DFT results

K2Mg2SbBi in I-4m2, no. 119 / PBEsol / cell volume per atom 32.1 Å³ per atom
Ca2MgAg4Al3 in P-4m2, no. 115 / HSE06 / mean density of states in a window of roughly ±0.2 eV centred on EF 0.404 states/eV per atom
thortveitite-type In2Ge2O7 in C2/m, +3% shear strain between [001] and [010] / HSE06+BSE / n at 589 nm including e–h interaction 1.955
C5H5Cl3Ti in P2_1/m, no. 11, at 1 GPa / r2SCAN+D3(BJ) / a 6.289 Å / b-axis lattice constant 10.19 Å / lattice constant c 6.388 Å / crystallographic density Dx 1.989 g/cm3 / average nearest-neighbor distance ⟨dNN⟩ 1.406 Å / shortest center-to-vertex distance in the Ti coordination polyhedron 2.223 Å [observed: C5H5Cl3Ti (P21/m): a = 6.589, b = 10.395, c = 6.69 Å (296 K, X-ray diffraction, on the paper's own axes)]
WMo2ReS8, sheet, -2% uniaxial strain along a shortest lattice vector / r2SCAN / mean density of states in a window of roughly ±0.2 eV centred on EF 0.423 states/eV per atom / strain energy per atom 4.111 meV atom⁻¹ / uniaxial membrane stress (negative in compression) -1.869 N/m
Zr3TiAs4 in P3m1, no. 156 / r2SCAN / ΔEf -1.27 eV/atom
Be2CdSe3 in Cc, no. 9 / r2SCAN / ΔEf -0.83 eV/atom
MgCl2, sheet, +1% biaxial strain in its plane / HSE12s / electron affinity χ 1.83 eV
Fe4InGaN2 in P-6m2, no. 187 / MACE-MPA-0 (machine-learned potential) / cell volume per atom 11.3 Å³ per atom
B2 VRu in Pm-3m, no. 221 / vdW-DF-cx / mean density of states in a window of roughly ±0.2 eV centred on EF 1.659 states/eV per atom / average electron speed at the Fermi level 3.012 10⁵ m/s
YCu2BiO2Se2 in Cm, no. 8 / r2SCAN / cell volume per atom 16.8 Å³ per atom
NaMg2AlSe4 in I-42m / PET-OMat-S (machine-learned potential) / G_Hill 13.33 GPa / aggregate Young's modulus Y (VRH) 35.91 GPa / elastic modulus C11 58.11 GPa / elastic modulus C12 32.06 GPa / elastic modulus C13 34.73 GPa / elastic modulus C33 40.69 GPa
RbAlS2 in Immm, no. 71 / PET-OMat-S+D3(BJ) (machine-learned potential) (remark: without LO-TO splitting) / top zone-centre optical mode 532 cm⁻¹
SnSi3Sb4S4 in P1, no. 1 / PET-OMat-S+D3(BJ) (machine-learned potential) / compression modulus 22 GPa
AuPd3 in Cmmm, no. 65, at 4.5 GPa / PBEsol / cell volume per atom 14.8 Å³ per atom
C21H12OS2 in P2/c, no. 13 / r2SCAN+D3(BJ) / ΔEf -0.03 eV/atom
BaAl2B2O7 in Cmcm, no. 63 / PBEsol / ΔEf -2.91 eV/atom
HfW2S8 in P-3m1 / PBE0 / theoretical band gap 2.06 eV
CaNiF6 in R-3, no. 148 / r2SCAN / G_Hill 18.73 GPa / aggregate Young's modulus Y (VRH) 47.10 GPa / elastic modulus C11 54.76 GPa / elastic modulus C12 9.57 GPa / elastic modulus C13 25.40 GPa
CTe2 in Pbcn, no. 60, +1.6% biaxial strain in the (001) plane, other dimensions held / HSEsol / theoretical band gap 1.68 eV
In2SeS in Cm, no. 8 / r2SCAN+D3(BJ) / theoretical band gap 1.51 eV
BaPbAsCl in Pmm2, no. 25, on the lattice of BaPbPCl / BEEF-vdW / mean density of states in a window of roughly ±0.2 eV centred on EF 0.205 states/eV per atom
MgCd2Sc6Pb3 in C2/m / MACE-MPA-0 (machine-learned potential) / cell volume per atom 23.1 Å³ per atom
Cd3Hg2S5 in Imm2, no. 44 / BEEF-vdW / frequency of the lowest Γ-point optical mode (negative values denote imaginary frequencies) 11.57 cm⁻¹
LiGaMn2O6 in R3, no. 146, spins ferromagnetic / PBEsol / ΔEf -1.86 eV/atom
RuAl4Ni5 in P3m1 / PBEsol+SOC / mean density of states in a window of roughly ±0.2 eV centred on EF 1.088 states/eV per atom / maximum spin magnetic moment on a single atom 0.611 μB / magnitude of the largest atomic orbital magnetic moment 0.063 μB
BaCaZnP2 in Cmc21 / PBEsol+D3 / theoretical direct gap Eg,dir 0.715 eV
Hf2ZrSnS8 in P1, no. 1, P1 order / r2SCAN+D3(BJ) / crystallographic density Dx 5.033 g/cm3 / average nearest-neighbor distance ⟨dNN⟩ 2.534 Å / a 6.954 Å / b-axis lattice constant 7.279 Å / lattice constant c 11.29 Å
KRb3Li4Te4 in I4mm / LDA / me* 0.23 m_0
As2SeSBr2 in Pm, no. 6 / r2SCAN+rVV10 / ΔEf -0.40 eV/atom
Cs2Ca2PAs in P4mm, no. 99 / HSE06 / elastic modulus C33 32.68 GPa / elastic modulus C44 7.19 GPa / Poisson's ratio (Hill) 0.269 / vL (polycrystal) 3.335 km s⁻¹ / transverse sound velocity vt of the polycrystalline aggregate 1.874 km s⁻¹ / elastic Debye temperature θD 187.7 K
β-KrF2 / HSE06+D3 / theoretical direct gap Eg,dir 5.498 eV / directionally averaged hole effective mass (harmonic mean) 2.309 m_0